{"compound": "Ge2N4Sn", "space_group": "R3m", "method": "PET-MAD-S 1.6 (machine-learned potential)", "lowest optical phonon frequency at Γ (imaginary shown as negative) [1/cm]": 129.9}
{"compound": "In6Se7", "space_group": "P21/m", "system": "-1.6% uniaxial strain along [010]", "method": "PET-OMat-S (machine-learned potential)", "cell volume per atom [A^3/atom]": 27, "experimental value": "unstrained In6Se7 (P21): volume 25.55 Å³/atom (diffraction)"}
{"compound": "Pr3FeNi7Al", "space_group": "P63/mmc", "method": "DFT (PBE)", "cell volume per atom [A^3/atom]": 16}
{"compound": "Co4Cu3", "space_group": "P3m1", "system": "[1-100]–[11-20] shear strain: +3%", "method": "MEAM (force field)", "total energy per atom referenced to zero strain [meV atom⁻¹]": 2.474, "τ [GPa]": 2.311}
{"compound": "O8Si2SnTi", "space_group": "Imm2", "method": "SevenNet-0 (machine-learned potential)", "energy relative to the ordered Immm structure [meV atom⁻¹]": 13.26}
{"compound": "N2OSiSn", "space_group": "Cc", "method": "DFT (PBEsol)", "ΘD (elastic) [K]": 452.1}
{"compound": "η2-AlCu", "system": "(100) plane strained biaxially by -1.2%", "method": "DFT (PBE)", "distance from Al to its farthest first-shell neighbor [Å]": 3.068, "lattice strain perpendicular to the (100) planes [%]": 0.655}
{"compound": "ordered Ge1.5Si1.5N4", "space_group": "Cc", "system": "+3% equibiaxial strain in (001), other strain components zero", "method": "DFT (PBEsol)", "total energy per atom referenced to zero strain [meV atom⁻¹]": 29.03, "average in-plane normal stress (+ tensile, − compressive) [GPa]": 13.06}
{"compound": "GePd2Si3V2", "space_group": "Pm", "method": "DFT (PBE)", "ρ_calc [g/cm³]": 6.548, "average nearest-neighbor distance [Å]": 2.439, "lattice parameter a [Å]": 5.782, "cell parameter along the b axis [Å]": 3.247, "c-axis length [Å]": 6.372, "conventional unit cell angle β [deg]": 91.07}
{"compound": "GaAl3N4", "space_group": "P-4m2", "system": "-3.6% biaxial strain in the (110) plane", "method": "r2SCAN meta-GGA", "average electron effective mass [m_e]": 0.38}
{"compound": "t-tellurium", "method": "DFT (PBEsol)", "remark": "doubtful", "average nearest-neighbor distance [Å]": 2.904}
{"compound": "CaO6SrTi2", "space_group": "Cmcm", "system": "(010) plane strained biaxially by -2.25%", "method": "DFT (PBEsol)", "distance from Ti to its farthest first-shell neighbor [Å]": 1.972, "lattice strain perpendicular to the (010) planes [%]": 2.057}
{"compound": "Al3P2As", "space_group": "P3m1", "system": "+1% uniaxial strain along [0001], other dimensions held", "method": "TPSS", "calculated direct gap Eg,dir [eV]": 2.077}
{"compound": "Mg2N4SiSn", "space_group": "I-4", "system": "at p = 8 GPa", "method": "DFT (PBEsol)", "change in cell volume [%]": -4.653}
{"compound": "Bi2GeTe4", "system": "atomically thin sheet, biaxial in-plane strain ε = +1%", "method": "r2SCAN meta-GGA", "remark": "doubtful", "electron affinity (EA) [eV]": 4.4}
{"compound": "Se5Te", "space_group": "C2", "method": "PET-OMAD-S (machine-learned potential)", "cell volume per atom [A^3/atom]": 25}